PBE gives IrPtTaW (space group Pmm2) a density of states within about 0.2 eV of the Fermi level of 0.689 states/eV per atom and a mean Fermi velocity of 4.062 10⁵ m/s.
SevenNet-l3i5 (machine-learned potential) gives alpha′-Ag3In (space group Pm-3m) (+1% (110) biaxial strain) (remark: without LO-TO splitting) a highest zone-center phonon frequency of 127 cm-1.
PBE gives ordered AlP0.25As0.75 (space group Amm2) a mean electron effective mass of 0.31 m_e.
SCAN predicts that C5Si4Ta (space group R3m) (remark: doubtful: it includes the strain energy of another functional's geometry) has a formation energy of -0.15 eV/atom.
PBEsol gives ordered GeS0.5Se0.5 (space group Pm) a theoretical band gap of 0.91 eV. Experimentally, GeS0.5Se0.5 (alloy, Pnma) has a band gap of 1.28 eV (optical absorption).
SevenNet-0 (machine-learned potential) predicts that Li16N8OSb2 (space group R-3) has an elastic constant C44 of 66.11 GPa, a Poisson's ratio (Hill average) of 0.208, a longitudinal speed of sound in a polycrystal of 6.968 km/s, a transverse speed of sound in a polycrystal of 4.231 km/s and an elastic Debye temperature of 646.1 K.
PW91 gives ordered In0.5Ga0.5N (space group P3m1) ([0001], [1-100] shear strain component = +3.6%) a mean electron effective mass of 0.06 m_e.
PBEsol gives NiSi2 (space group Fm-3m) (-2.4% biaxial strain in the (110) plane) a density of states within about 0.2 eV of the Fermi level of 0.293 states/eV per atom, a mean Fermi velocity of 6.380 10⁵ m/s, an energy relative to the unstrained cell of 12.18 meV/atom and a mean in-plane stress, positive in tension of -6.205 GPa.